DFT results

## Si: the Si(001) surface with 3 Si added, structure 57a1d9
Our DFT code (PBEsol) results
E − E_initial: 1.14 eV

## hexagonal Pd6Ge2P (space group P-6)
r²SCAN results
ρ_calc: 10.14 g cm⁻³
cohesive energy E_c: 4.48 eV per atom
Fermi-level density of states: 0.182 per eV per atom

## tetragonal ZnInGaS4 (100) (space group I-4)
band alignment in G0W0 (on r²SCAN's bands) results
G0W0 ionization potential of the most stable surface: 8.17 eV
EA (G0W0): 4.77 eV

## half-Heusler ZrIrSb
evGW0 results
theoretical energy band gap: 1.9 eV
experiment: optical gap 1.9 eV (diffuse reflectance)

## orthorhombic TlCaI3 (011) (space group Cmcm)
r²SCAN+rVV10 results
surface formation energy: 0.2 J m-2

## orthorhombic La4NiN (space group Cmc21)
r²SCAN results
net magnetization: 0.1 μB/atom

## cubic Co(CN)3 (space group Fm-3m)
r²SCAN+rVV10 results
atomic volume: 17 Å3/atom

## orthorhombic K3VO4 (space group Pnma)
r²SCAN results
ion-clamped dielectric constant (r²SCAN): 2.69

## monoclinic ZnAlF5 (space group C2/c)
r²SCAN results
net magnetization: 0.0 μB/atom

## PtGe2 (space group Pnnm), (110) surface
r²SCAN+rVV10 results
work function φ: 4.5 eV

## GaSb (dopant: Be, doping density: 10^19.65/cm³, growth: 600 °C at anion share 0.54)
HSE (33% exact exchange) defect energies in mass action results
log10 of the free hole concentration p in cm⁻³: 19.65
base-10 logarithm of the compensating charge per cubic centimeter: 14.15
log₁₀ solid solubility (cm⁻³): 19.76
dopant supersaturation: -0.0474 eV

## monoclinic Zn4SiTe6 (space group P21)
r²SCAN+rVV10 results
formation enthalpy: -0.4 eV per atom

## orthorhombic KNa3Ba2O4 (space group Cmme)
r²SCAN results
atomic volume: 18 Å3/atom

## tetragonal PbEuTe2 (space group P4/mmm)
r²SCAN+rVV10 results
formation enthalpy: -1.2 eV per atom

## Si(SO4)2 (space group R-3)
r²SCAN+D4 results
net magnetization: 0.0 μB/atom

## Nd4CdS5F4 (space group P4/nmm)
r²SCAN results
ρ_calc: 5.97 g cm⁻³
decomposition energy ΔE_d (compound minus competing phases): 19 meV/atom

## orthorhombic Zr3Cu4Ge4 (015) (space group Immm)
r²SCAN results
work function φ: 4.2 eV

## 0.95 µm of AlInP2, doped to 1e15 cm⁻³
VASP (PBE) results
electrical breakdown voltage: 56.2 V
log10 of the tunneling current at the breakdown voltage: -15.7 A/cm²
electron drift velocity v_n at electrical breakdown: 0.639 10⁷ cm/s
field at which the hole impact ionization coefficient reaches 10⁴ cm⁻¹: 0.617 MV/cm

## cubic CaAcNi4 (110) (space group F-43m), no spin
r²SCAN results
surface formation energy: 0.9 J m-2

## Al-doped Si (3×10¹³ cm⁻³) under +0.55% strain
VASP (PBEsol) results
remark: the next with an even envelope
separation from the next energy level: 29.1 meV

## orthorhombic Mg2PtO4 (space group Imma)
r²SCAN results
formation enthalpy: -2.0 eV per atom

## hexagonal Cu3PS4 (space group P63mc)
the study of doping limits (r²SCAN+rVV10, against HSE06's band edges) results
p-type pinning energy relative to the VBM: -1.25 eV
n-type doping limit below the CBM: 0.49 eV

## trigonal ScGeSbO6 (space group P312)
r²SCAN results
atomic volume: 11 Å3/atom

## orthorhombic LaThAu2 (space group Amm2)
r²SCAN results
theoretical energy band gap: 0.0 eV